crystal, symmetry, case, theory, volume [Å³/atom], experiment
Ir3InAl2, P4/mmm, -, optB88-vdW, 15, -
LaHBrI, R3m, -, rVV10, 28, -
SiCl4, C2/c, at 3 GPa, HSE06+D3(BJ), 23, -
chalcopyrite silver selenogallate, -, -, DFT (LDA), 24, volume = 24.26 Å³/atom (diffraction)